First-principles data

compound	symmetry	experiment	method	result
triclinic (C₄H₅O₂N₃)(NH₃)	P1	-	HSE06+D3	theoretical minimum direct band gap 3.91 eV; calculated density 1.50 g/cm³; energy above the lowest-energy combination of other phases 102 meV/atom
rhombohedral CsIO₃	R3m	band gap = 4.2 eV (powder)	HSE06	theoretical minimum direct band gap 4.11 eV
orthorhombic Cs₂Pd₃Te₄	Fmmm	-	HSE06	theoretical minimum direct band gap 1.36 eV
monoclinic CuMg₂IBr₄	P2₁/m	-	HSE06	theoretical minimum direct band gap 3.24 eV
GeClF	P21/c	-	HSE06	theoretical minimum direct band gap 4.74 eV
hexagonal CsZnF₃	P6₃/mmc	-	HSE06	theoretical minimum direct band gap 7.28 eV
orthorhombic NaAg₃O₂	Ibam	-	r2SCAN	theoretical minimum direct band gap 0.94 eV
B2O3	P32	-	PBEsol	theoretical minimum direct band gap 8.29 eV
Ba3Hf3GeS10	P-1	-	HSE06	theoretical minimum direct band gap 1.85 eV
Rb2TiBr6	Fm-3m	-	HSE06	theoretical minimum direct band gap 2.63 eV
triclinic Na₅(CN₂)₂(N₃)	P1̄	-	HSE06	theoretical minimum direct band gap 4.66 eV
rhombohedral MgMnCl₆	R3	-	HSE06	theoretical minimum direct band gap 2.51 eV
rhombohedral Cs₂BiReO₆	R3m	-	HSE06	theoretical minimum direct band gap 3.95 eV
monoclinic PbP₂N₄	Cm	-	HSE06	theoretical minimum direct band gap 3.72 eV; theoretical electronic band gap E_g with SOC included 3.11 eV
BiCuS2	R-3m	BiCuS2 (Pnma): band gap = 1.65 eV (approximate value); BiCuS2 (emplectite, Pnma): density = 6.38 g/cm³ (298 K, specific gravity)	HSE06	theoretical minimum direct band gap 1.62 eV; calculated density 6.97 g/cm³; energy above the lowest-energy combination of other phases 127 meV/atom
tetragonal Tl₂HgSiTe₄	I4̄2m	-	HSE06	theoretical minimum direct band gap 1.03 eV